{"formula": "CsCl-type GdRh", "xc": "revPBE+D3", "energy of formation [eV/atom]": -0.78, "experiment": "formation enthalpy -140 kJ/mol (give or take 0.022, by direct synthesis calorimetry)"}
{"formula": "Cd1 Cs2 Ge3 Se8", "sg": "#19", "xc": "DFT (PBEsol)", "energy of formation [eV/atom]": -0.61}
{"formula": "Mn1 O4 Pb2", "sg": "#114", "xc": "rev-vdW-DF2", "energy of formation [eV/atom]": -1.52}
{"formula": "Y-124", "sg": "#65", "xc": "vdW-DF2", "energy of formation [eV/atom]": -1.97}
{"formula": "FeSi-type chromium monosilicide", "xc": "DFT (PBEsol)", "energy of formation [eV/atom]": -0.37, "experiment": "formation enthalpy -53.3 kJ/mol (298 K, Knudsen effusion mass spectrometry)"}
{"formula": "TiMn2", "sg": "P63/mmc", "xc": "vdW-DF-cx", "energy of formation [eV/atom]": -0.32, "experiment": "formation enthalpy -87 kJ/mol (give or take 0.023, at 298 K, by drop calorimetry)"}
{"formula": "alpha-tungsten(VI) chloride", "xc": "PBE+D3", "energy of formation [eV/atom]": -1.00, "experiment": "formation enthalpy -602.5 kJ/mol (298 K)"}
{"formula": "mercury thioindate thiospinel", "xc": "r²SCAN+rVV10", "energy of formation [eV/atom]": -0.65}
{"formula": "LiMgVO4", "sg": "Cmcm", "xc": "DFT (PBEsol)", "energy of formation [eV/atom]": -2.56}
{"formula": "zircon-type gadolinium orthovanadate", "xc": "revPBE", "energy of formation [eV/atom]": -2.88}
{"formula": "zinc hexathiohypodiphosphate", "sg": "#12", "xc": "r²SCAN+rVV10", "energy of formation [eV/atom]": -0.53}
{"formula": "wurtzite-stannite Cu2CdGeS4", "sg": "Pmn21", "xc": "B3LYP", "energy of formation [eV/atom]": -0.55}